Ce3Pd6Sb5 (Pmmn): theory against experiment

Volume: calculated: r2SCAN 21.98 Å³/atom | expt.: 21.58 Å³/atom (diffraction)